compound; space group; system; functional; remark; cell volume per atom [Å3/atom]; expt.
Ga4AlP3As2; R3m, rhombohedral; -; DFT (PBEsol); -; 21.2; -
Rb2MgGeTe4; I-42m, tetragonal; -; TM; -; 33.9; -
3R-MoSe2; -; +2.4% biaxial strain in the (0001) plane; r²SCAN+D3(BJ); -; 21.1; -
NiAs-type NbS; P63/mmc; +2% uniaxial strain along [1-100]; DFT-LDA; -; 15.1; unstrained NbS (P63/mmc): volume = 15.42 Å³/atom (diffraction)
rock-salt GaN; Fm-3m; -; r2SCAN meta-GGA; -; 9.4; GaN (P63mc): volume = 11.52 Å³/atom (diffraction)
CsRb3Cl8; Cm, monoclinic; -; DFT (PBEsol); -; 35.3; -
Tl3Ga3S3Te2Se; P31m, trigonal; -; DFT-LDA; -; 26.5; -
GeGaSbS; P3m1; -; vdW-DF3-opt2; -; 25.6; -
Sc2InN3; P-3m1, trigonal; +1% uniaxial strain along [0001]; DFT-LDA; -; 11.3; -
CaMg2Cd2; I4/mmm, tetragonal; -; HSE12s; -; 26.5; -
V7Cr; I4/mmm, tetragonal; -; PET-MAD-S 1.6 (machine-learned potential); -; 13.1; -
In3AsSeS; C2, monoclinic; -; HSE06 hybrid DFT; -; 23.3; -
BaSr3Co2Pd2N2; Fmmm, orthorhombic; +1% biaxial strain in the (010) plane; r2SCAN meta-GGA; -; 21.2; -
Nb2W5; R-3m, rhombohedral; -; HSE06 hybrid DFT; -; 16.3; -
SrAl2; Imma, orthorhombic; -; DFT (PBEsol); -; 24.4; -
La3Zn3SiGe2; R32; -; HSEsol; -; 22.4; -
Pb2CdSSe2; Imm2, orthorhombic; -; vdW-DF; -; 28.5; -
Te; R-3; at 1.5 GPa; DFT (PBEsol); -; 31.1; Te (P3121) at ambient pressure: volume = 34.00 Å³/atom (diffraction)
ZrHfRu2; P4/mmm, tetragonal; -; r2SCAN meta-GGA; -; 17.1; -
HfTa2WO10; P4mm, tetragonal; -; HSE06 hybrid DFT; -; 14.4; -
TiRh4Al3; P4/mmm; -; HSE06 hybrid DFT; -; 13.5; -
LaHF2; R3m, rhombohedral; -; PET-MAD-S 1.6+D3(BJ) (machine-learned potential); doubtful: it relaxed to a cell whose proportions differ from the given one's by over 8%; 12.3; -
Sr2Mg2CdAgSn4; C222, orthorhombic; -; PET-MAD-S 1.6 (machine-learned potential); -; 27.2; -
AlScCu2O2Te2; P4mm; -; DFT (PBEsol); -; 15.8; -
PtAg3; Pm-3m; +2% uniaxial strain along [111]; HSE06 hybrid DFT; -; 17.0; -
Be2SeS; Imma, orthorhombic; -; PET-OMAD-S+D3(BJ) (machine-learned potential); -; 15.8; -
MnPtCu2; I4/mmm; +1.5% uniaxial strain along [110]; HSE06 hybrid DFT; -; 13.8; -
MgZn4Te5; I-4m2, tetragonal; -; HSE06 hybrid DFT; -; 29.9; -
Li2SiF6; P-31m, trigonal; -; r2SCAN meta-GGA; -; 8.9; -
Eu2BiSb2; Immm, orthorhombic; -; DFT (PBEsol); -; 29.8; -
PbSn4SeTe4; I4mm; -; r2SCAN meta-GGA; -; 32.4; -
Sr6SiGeO2; Imm2, orthorhombic; at 1 GPa; r2SCAN meta-GGA; -; 25.2; -